Computed values

rev-vdW-DF2 gives Ga₂Al₂Sb₃As (R3m, #160) a calculated energy gap of 0.00 eV.

DFT (PBE) predicts that the (112̄0) face of TaMoCN (P6̄m2, #187) (10.8 Å film) has a calculated energy gap of 0.00 eV.

PBE+D3(BJ) gives BiSbTe₃ (Cm, #8) (remark: doubtful: the gap is so narrow that the bands may be crossed or inverted) a calculated energy gap of 0.08 eV.

RPBE predicts that CdZnAl2Ga2O8 (C2/m) has a calculated energy gap of 1.71 eV.

r²SCAN+SOC gives a (0001)-oriented film of metallic silver (about 7 Å thick, with Au for the outermost Ag) a calculated energy gap of 0.00 eV.

DFT (LDA) gives GaAl₂PAs₂ (P3m1, #156) a calculated energy gap of 1.24 eV.

In experiments on bulk NaInS2 (R-3m), the band gap is 2.3 eV. DFT (PBEsol) gives the (112̄0) face of NaInS₂ (R3̄m, #166) (5.7 Å film) a calculated energy gap of 1.43 eV.

Measurements on MgZn3O4 (alloy, P63mc) find a band gap of 3.83 eV (film, optical absorption). hybrid DFT (HSE06) predicts that MgZn₃O₄ (Pm3̄m, #221) has a calculated energy gap of 2.74 eV.

WC gives SrCu2O3 (Cmmm) a calculated energy gap of 0.00 eV.

WC predicts that NiAgAl₂ (R3̄m, #166) has a calculated energy gap of 0.00 eV.

Experimentally, bulk CsI (Pm-3m) has a band gap of 6.2 eV. PBE+rVV10L predicts that the (110) surface of CsCl-type CsI (Pm-3m) (9.9 Å film) has a calculated energy gap of 3.18 eV.

optB88-vdW gives Mg₃HgGe₂Se₈ (C2, #5) a calculated energy gap of 0.85 eV.

Experimentally, bulk ZrSi (B27, Pnma) has a band gap of 0 eV (metallic, no gap). rVV10 predicts that the (010) face of α-zirconium monosilicide (7.5 Å film) has a calculated energy gap of 0.00 eV.

In experiments on Sn (I41/amd), the band gap is 0 eV (a metal, no gap). optB86b-vdW gives beta-elemental tin (I4₁/amd, #141) a calculated energy gap of 0.00 eV.

DFT (r2SCAN) predicts that Hf₃Ta₅C₅ (Cm, #8) has a calculated energy gap of 0.00 eV.

DFT (PBE) predicts that the (11-20) surface of YScAlN3 (P3m1) (9.5 Å film) has a calculated energy gap of 0.94 eV.